Simulation summary

The (110) surface of Sc2RuCo (Fm-3m) (4.4 Å film) was studied in DFT (PBEsol), where its net magnetization equals 0.20 μB per atom.

Within r2SCAN meta-GGA, the Ir₃Co₄ (001) surface (No. 139) (12.2 Å film) is found to have a net magnetization of 1.62 μB per atom.

Within r2SCAN+rVV10, MnRu5Ga4 (P4/mmm) is found to have a net magnetization of 0.20 μB per atom.

Within r2SCAN+rVV10, Co₂AgNi₆Cu₆ (No. 42) is found to have a net magnetization of 0.51 μB per atom.

Within HSE06 hybrid DFT, the Mn₂Sn₃O₈ (110) surface (No. 12) (10.5 Å film) is found to have a net magnetization of 0.77 μB per atom.

Within DFT (PBEsol), the Li₃CeSb₂ (101̄0) surface (No. 164) (15.7 Å film) is found to have a net magnetization of 0.16 μB per atom.

GdFe₂B₂ (No. 139) was studied in DFT (PBEsol), where its net magnetization equals 1.63 μB per atom.

Within DFT-LDA, a 2D form of Li₂RuBr₆ (No. 162) (2 layers) is found to have a net magnetization of 0.22 μB per atom.

Within r2SCAN meta-GGA, Fe₃Ge (No. 225) is found to have a net magnetization of 1.79 μB per atom. In experiments on it, the saturation moment per atom is 1.323 μB (saturation magnetisation).

The (101) surface of Ti4NbGa3 (I4/mcm) (11.2 Å film) was studied in r2SCAN meta-GGA, where its net magnetization equals 0.43 μB per atom.

A 2D form of MgV₂Cl₆ (No. 12) (2 layers) was studied in HSE06+D3(BJ) (remark: not the ground state), where its net magnetization equals 0.67 μB per atom.

LiUO₃ (No. 161) was studied in LDA+U, where its net magnetization equals 0.20 μB per atom.

Within DFT (PBEsol), Rb2PuCl6 (P-3m1) is found to have a net magnetization of 0.44 μB per atom.

Ti₇FeCo₅ (No. 8) was studied in DFT (PBEsol), where its net magnetization equals 0.02 μB per atom.

Co₆PdNi (No. 156) was studied in HSEsol (remark: doubtful: the run may have ended in a false, metastable or unconverged electronic or spin state), where its net magnetization equals 1.56 μB per atom.

FeIrMnGa (No. 216) was studied in DFT (PBEsol), where its net magnetization equals 1.47 μB per atom.

the Fe₂CoNi₃ (010) surface (No. 65) (5.2 Å film) was studied in HSE06 hybrid DFT, where its net magnetization equals 1.82 μB per atom.

the MnHfSb₂ (101̄0) surface (No. 164) (10.3 Å film) was studied in BLYP, where its net magnetization equals 0.90 μB per atom.

Within HSE06 hybrid DFT, matlockite-type TbOCl is found to have a net magnetization of 2.00 μB per atom.

the LiTiSi₂O₆ clinopyroxene (110) surface (No. 15) (12.6 Å film) was studied in PBEsol+U, where its net magnetization equals 0.10 μB per atom.

Within r2SCAN+rVV10, the ScInCrF₆ (100) surface (No. 5) (8.7 Å film) is found to have a net magnetization of 0.44 μB per atom.

the L12 Fe₃Ga (311) surface (4.3 Å film) was studied in DFT (PBEsol), where its net magnetization equals 1.77 μB per atom.

A (100) surface slab of Fe₂CoPdNi₂ (about 11 Å thick (on the ordered crystal's own axes), with Au for the outermost Ni) was studied in HSE12s, where its net magnetization equals 1.72 μB per atom.

Within DFT (PBEsol), Mg₂CeSi₂ (No. 123) is found to have a net magnetization of 0.10 μB per atom.